DFT results

r2SCAN gives RaMn2ReO6 in P1 a volume of 15.4 Å³/atom.
r2SCAN predicts that CsCo2O6 in Fd-3m has a volume of 12.3 Å³/atom.
PBE gives ScZr$_2$Ni$_4$Al$_2$Si$_2$ in Immm a volume of 15.0 Å³/atom.
r2SCAN gives KGaGeS$_4$ in Ama2 a volume of 26.8 Å³/atom.
r2SCAN gives PbB6O4N4 in C2 a volume of 10.8 Å³/atom.
r²SCAN+D4 predicts that LiCd$_2$Te$_2$F$_{13}$ in C2 has a volume of 14.5 Å³/atom.
r²SCAN+rVV10 gives MoIBr$_3$ in P2$_1$/m a volume of 32.2 Å³/atom.
r2SCAN gives Sc$_2$Ti$_2$B$_5$C in P-3m1 a volume of 10.3 Å³/atom.
r2SCAN predicts that pseudowollastonite-type SrGeO3 in C2/c has a volume of 16.0 Å³/atom. As measured, it has a volume of 15.91 Å³/atom (293 K, diffraction).
PBEsol gives VNiP in P4/nmm a volume of 11.4 Å³/atom.
r2SCAN gives Tl3ScF6 in C2/m (no spin) a volume of 18.9 Å³/atom.
r2SCAN gives RbLuF$_4$ in P2$_1$/m a volume of 14.5 Å³/atom.
r²SCAN+rVV10 gives Ba$_2$OS in R-3m a volume of 26.2 Å³/atom.
r2SCAN gives Li$_2$CoF$_4$ in P-1 a volume of 9.8 Å³/atom.
r²SCAN+U predicts that Ag$_2$MnF$_6$ in P4$_2$/mnm has a volume of 14.6 Å³/atom.
r2SCAN gives Al$_2$CO in R-3m a volume of 11.6 Å³/atom.
r2SCAN predicts that ScHf4N5 in I4/m has a volume of 11.5 Å³/atom.
r²SCAN+rVV10 predicts that LaTh$_2$C$_2$ in P-3m1 has a volume of 23.4 Å³/atom.
r²SCAN+U gives Mn4AsBr5 in #1 a volume of 28.8 Å³/atom.
r²SCAN+rVV10 predicts that K2AgCuO4 in Cmmm has a volume of 14.5 Å³/atom.
r2SCAN gives LiFe$_2$NbO$_6$ in Fdd2 a volume of 10.8 Å³/atom.
HSE06 predicts that Cs$_2$CdHf$_2$O$_6$ in I4/mmm has a volume of 18.0 Å³/atom.
r²SCAN+U predicts that Ca$_2$MnO$_3$ in C2/c has a volume of 12.8 Å³/atom.
PBE gives double perovskite NaBa$_2$ReO$_6$ a volume of 14.7 Å³/atom. Experimentally, it has a volume of 14.18 Å³/atom (diffraction).